HfW8Bi (P4/nmm) by a learned potential, on a structure that the potential relaxed and DFT didn't => volume after relaxation with a machine-learning interatomic potential instead of DFT 17.90 Å³ per atom, E_f (MLIP energy and geometry, not DFT-relaxed) -0.012 eV/atom, ML-potential decomposition energy (negative if stable, structure relaxed by the potential and not by DFT) 52 meV atom⁻¹
calcium selenide (P63/mmc, #194) by r2SCAN meta-GGA => theoretical bandgap energy 2.68 eV [measured: CaSe (NaCl type, Fm-3m): band gap = 3.85 eV (single crystal, 2 K, indirect, X conduction band to Γ valence band)]
Ca3Sc2S5 (R-3m, #166) by r2SCAN, from the optical spectrum => intraband plasma frequency 3.43 eV
Mo6IrSi (201) (Pm-3, #200) by DFT (PBEsol) => γ_surf 3.14 J m-2
Co3RhSn3Ge3Te6 (R-3, #148), temperature: 300 by r2SCAN meta-GGA => max. principal κL (300 K, BTE, r2SCAN) 3.71 W/m-K, mean κ_lat at 300 K with no phonon–isotope scattering (r2SCAN phonon BTE) 3.54 W/m-K, Γ_4ph/Γ_total of heat-carrying phonons at 300 K (r2SCAN, BTE) 5.8 %, κ-weighted median phonon MFP (r2SCAN, BTE, 300 K) 85.4 nm, κL along a at 300 K (BTE, r2SCAN) 3.34 W/m-K, BTE-calculated b-direction phonon thermal conductivity κph at 300 K in r2SCAN 3.34 W/m-K
Ca2Ni (Pnma) by r2SCAN meta-GGA => shear modulus G 14 GPa, E-modulus 35 GPa
LiPd4O5 (P42/m, #84) by r2SCAN meta-GGA => density 7.16 g cm⁻³, atomisation energy per atom 4.06 eV/atom
NaIrSe2 (Fd-3m, #227) by r2SCAN+rVV10 => cell volume per atom 19.8 Å³ per atom
cubic pyrochlore Cd2Re2O7 by r2SCAN meta-GGA => density 8.79 g cm⁻³, ΔE vs. competing phases -2 meV atom⁻¹, atomisation energy per atom 4.92 eV/atom, Fermi-level density of states 0.23 per eV per atom [measured: density = 8.82 g/cm³ (pyrochlore, single crystal, pycnometry)]
Ba6Gd2Te3O18 (R-3m, #166) by r2SCAN meta-GGA => formation energy -2.60 eV/atom
SrZn(CN2)2 (I41/acd, #142) by r2SCANh => theoretical bandgap energy 4.88 eV
aluminum tantalate (I41md, #109), temperature: 300 by r2SCAN meta-GGA => max. principal κL (300 K, BTE, r2SCAN) 11.14 W/m-K, mean κ_lat at 300 K with no phonon–isotope scattering (r2SCAN phonon BTE) 10.87 W/m-K, Γ_4ph/Γ_total of heat-carrying phonons at 300 K (r2SCAN, BTE) 5.0 %, κ-weighted median phonon MFP (r2SCAN, BTE, 300 K) 39.4 nm, κL along a at 300 K (BTE, r2SCAN) 11.14 W/m-K, BTE-calculated b-direction phonon thermal conductivity κph at 300 K in r2SCAN 11.14 W/m-K [measured: AlTaO4 (C2/m): thermal conductivity = 3.9 W/(m K) (polycrystal, 94.5% dense, 298 K, laser flash with DSC heat capacity)]